Task: estimate the vdW-DF-cx result for TlSe-type In$_{0.5}$Ga$_{0.5}$Te.
Answer: volume 28.8 Å³ per atom

Task: estimate the HISS result for MgTeO4 (I-4).
Answer: volume 23.2 Å³ per atom

Task: estimate the PBEsol+D3(BJ) result for fluorine (F) (C2/m, No. 12) (at a pressure of 3 GPa).
Answer: volume 11.6 Å³ per atom

Task: estimate the vdW-DF2 result for Zr$_{2}$RuIn (P4/mmm, No. 123).
Answer: volume 21.7 Å³ per atom

Task: estimate the SevenNet-0 (machine-learned potential) result for TaPd (P4/nmm, No. 129) (under uniaxial strain of -1.6% in the [100] direction).
Answer: volume 16.8 Å³ per atom

Task: estimate the PET-OMAD-S (machine-learned potential) result for ordered AlAs$_{0.5}$Sb$_{0.5}$ (P3m1, No. 156) (at a pressure of 1.5 GPa).
Answer: volume 25.3 Å³ per atom

Task: estimate the rev-vdW-DF2 result for ZnS (P6222).
Answer: volume 18.1 Å³ per atom
When ZnS (16-layer polytype, P63mc) is measured, the volume is 19.78 Å³/atom (diffraction).

Task: estimate the PET-OMat-S+D3(BJ) (machine-learned potential) result for Li$_{2}$AcGaSe$_{3}$S (Cm, No. 8).
Answer: volume 22.1 Å³ per atom